DFT results

AgInRbKCl6 [#216] / DFT (r2SCAN) / conduction-band effective mass: 0.30 m_e
Ga2BC2 [#139] / DFT-PBE / formation enthalpy: 0.7 eV per atom
Nb3Sr2BaO9 [#123], (110) in-plane biaxial strain of +2.4% / DFT (r2SCAN) (remark: doubtful) / total energy per atom referenced to zero strain: 13.89 meV atom⁻¹
AlGa2BN4 [#6] / DFT-PBEsol / theoretical Eg (direct): 2.485 eV
LuLaO3 [#156], external pressure of 4 GPa / DFT-PBE / lowest ω_opt(Γ) (< 0 if imaginary): 99.49 1/cm / mean electronic dielectric constant ε∞: 4.538
Al2Ga4P3As3 [#156] / SevenNet-l3i5 (machine-learned potential) / bulk modulus K: 67 GPa
zinc-blende CdSe [F-43m] / DFT (LDA) / Hill shear modulus: 16.48 GPa / aggregate Young's modulus Y (VRH): 45.04 GPa / stiffness matrix element C11: 68.82 GPa / stiffness matrix element C12: 49.74 GPa / stiffness matrix element C44: 23.78 GPa [measured: CdSe (F-43m): Young's modulus = 53 GPa (film, on GaSb (211)B substrate, nanoindentation); CdSe (P63mc): shear modulus = 15.3 GPa]
ordered Si0.5Ge0.5 [#166], (10-10) in-plane biaxial strain of +3% / DFT-PBE / lattice parameter a: 3.957 angstrom / c: 20.04 angstrom / density: 3.616 g/cm3 / average distance from each atom to its closest neighbor: 2.441 angstrom / smallest first-neighbour distance of germanium: 2.467 angstrom / largest Ge–ligand distance in the first coordination shell: 2.494 angstrom
RuFe7 [#229] / DFT (LDA) / net magnetic moment μ: 2.0 Bohr magnetons per atom
ZrCrN2 [P-3m1] / DFT-PBEsol (remark: not the ground state) / net magnetic moment μ: 0.6 Bohr magnetons per atom
cubic Na3SbSe4 [#217], (001) in-plane biaxial strain of -2.4% / hybrid DFT (HSE06) / theoretical Eg (direct): 1.748 eV
Na3PS2Se2 [#42] / DFT-PBEsol / lattice parameter a: 9.578 angstrom / lattice parameter b: 10.41 angstrom / c: 7.170 angstrom / density: 2.993 g/cm3 / average distance from each atom to its closest neighbor: 2.386 angstrom
SiTi [Fm-3m], -1% biaxial strain in the (001) plane / DFT (r2SCAN) / total density of states (TDOS) at EF: 0.211 states/eV per atom / ⟨vF⟩: 3.418 10⁵ m/s / total energy per atom referenced to zero strain: 2.941 meV atom⁻¹ / average in-plane normal stress (+ tensile, − compressive): -2.938 GPa
In [Fm-3m] / DFT-PBE / average volume per atom: 27 Å³/atom [measured: In (I4/mmm): volume = 25.49 Å³/atom (diffraction)]
SnHfO4 [#115] / GW (G₀W₀@PBE) / theoretical Eg (direct): 3.347 eV
WSSe, 2D sheet, in-plane strain: -1.6%, biaxial / PET-MAD-S 1.6 (machine-learned potential) (remark: without LO-TO splitting) / highest phonon wavenumber at q = 0 (without LO–TO splitting): 406 1/cm
SnCO4 [I-4], +2.4% biaxial strain in the (001) plane, other dimensions held / DFT-PBE (remark: without LO-TO splitting) / highest phonon wavenumber at q = 0 (without LO–TO splitting): 926 1/cm
ordered GaP0.25As0.75 [#6] / GW (G₀W₀@PBEsol) / theoretical Eg (direct): 1.400 eV [measured: GaP0.25As0.75 (alloy, F-43m): band gap = 1.72 eV (film, photoluminescence)]
RuNiGe2 [P4/mmm], +3% biaxial strain in the (001) plane / WC / D(E) averaged from about 0.2 eV below to about 0.2 eV above EF: 0.618 states/eV per atom / total energy per atom referenced to zero strain: 15.21 meV atom⁻¹ / average in-plane normal stress (+ tensile, − compressive): 6.253 GPa
Cu2CdSnTe2S2 [Fmm2] / SevenNet-l3i5 (machine-learned potential) / average volume per atom: 26 Å³/atom
SbGaNAs [#156] / DFT-PBE / formation enthalpy: 0.3 eV per atom
Sb2GaP2As [#8] / DFT (LDA) (remark: doubtful: it includes the strain energy of another functional's geometry) / formation enthalpy: 0.1 eV per atom
D022 NbAl3 [I4/mmm] / DFT (r2SCAN) / D(E) averaged from about 0.2 eV below to about 0.2 eV above EF: 0.115 states/eV per atom
cuprite Cu2O, +4.5% biaxial (001) strain at constant perpendicular cell length / PET-OMAD-S+D3(BJ) (machine-learned potential) (remark: without LO-TO splitting) / highest phonon wavenumber at q = 0 (without LO–TO splitting): 589 1/cm [measured: unstrained Cu2O (cuprite, Pn-3m): highest zone-centre phonon = 605 cm⁻¹ (single crystal, infrared reflectance with Kramers-Kronig transformation)]
AlInO3 [#140] / MACE-MPA-0 (machine-learned potential) / formation enthalpy: -2.3 eV per atom
LiCl [P63mc] / HSE06@PBE / theoretical band-gap energy: 7.3 eV [measured: LiCl (rock salt, Fm-3m): band gap = 9.4 eV (mostly low-temperature values)]
NiB [#62] / DFT-PBE / D(E) averaged from about 0.2 eV below to about 0.2 eV above EF: 0.413 states/eV per atom
SnCdO3 [#8] / HSE06@PBE / theoretical band-gap energy: 1.7 eV [measured: SnCdO3 (Pnma): band gap = 3.0 eV (powder)]
ordered ZnTe0.25S0.25Se0.5 [#156], (0001) in-plane biaxial strain of -2% / DFT (r2SCAN) / strain perpendicular to the (0001) plane: 1.093 %
TiSiC2 [#186] / PET-OMat-S (machine-learned potential) / average volume per atom: 12 Å³/atom
PbHfBa2O6 [#123], +3% biaxial (001) strain at constant perpendicular cell length / DFT-PBE / lowest ω_opt(Γ) (< 0 if imaginary): -59.11 1/cm
SnIn3Au2 [#160] / WC / D(E) averaged from about 0.2 eV below to about 0.2 eV above EF: 0.358 states/eV per atom